| Compound | Space group | Case | Method | Remark | Result | experiment |
|---|---|---|---|---|---|---|
| HfZr2PtTe8 | P3m1, no. 156 | - | r2SCAN+D3(BJ)+SOC | - | density of electronic states g(E) within roughly 0.4 eV on either side of the Fermi level 0.242 states/eV per atom | - |
| MgCdHgTe3 | Cm | (010) surface, 6.9 Å film | r²SCAN | - | ionisation energy 5.52 eV | - |
| MgSbTe2Br | C2/m, no. 12 | - | GW (G₀W₀@r2SCAN) | - | calculated band gap 2.11 eV | - |
| Zr5Fe4Rh(101) surface | P4/mmm, no. 123 | 9.3 Å thin film | GGA-PBEsol | - | mean nearest-neighbor separation 2.623 Å; slab thickness d between the centres of the outermost atoms 8.448 Å; minimum distance between any two atoms 2.546 Å | - |
| lead monosulfide (PbS) | P6_3/mmc, no. 194 | substitutional In impurity at the Pb site, substituted fraction x = 1/18 | GGA-PBEsol | - | substitutional energy 0.42 eV | - |
| Ca2Mg10AlIn2Ga | C2, no. 5 | - | HSE06 | doubtful | density of electronic states g(E) within roughly 0.4 eV on either side of the Fermi level 0.276 states/eV per atom | - |
| CuB2SnO6 | P-1, no. 2 | neutral B vacancy, 30-atom supercell, referenced to the pure elements | GGA-PBEsol | - | ΔEf 9.24 eV | - |
| wolframite-type magnesium molybdate(001) surface | - | 4.9 Å thin film | r²SCAN | - | calculated smallest valence-to-conduction band gap at the same k-point 4.157 eV | bulk MgMoO4 (C2/m): band gap 4.97 eV (single crystal, optical absorption edge) |
| Au8Sn | I4/mmm, no. 139 | - | HSE12 | - | calculated band gap 0.00 eV | - |
| Sc3In2Te6 | C2/m | - | GGA-PBEsol | without LO-TO splitting | top zone-centre optical mode 249 cm⁻¹ | - |
| Sr5Pb3F | Fmmm, no. 69 | substitutional P impurity at the F site, substituted fraction x = 1/4 | r²SCAN | - | a-axis lattice constant 12.40 Å; unit-cell parameter b 12.50 Å; c-axis lattice parameter 15.92 Å; per-atom volume change ΔV/V0 1.634 % | - |
| CaBi2ZrO6 | R3, no. 146 | neutral Zr-on-Bi antisite (site 2 of 2), 30-atom supercell, referenced to the pure elements | HSE06 | - | ΔEf -5.12 eV | - |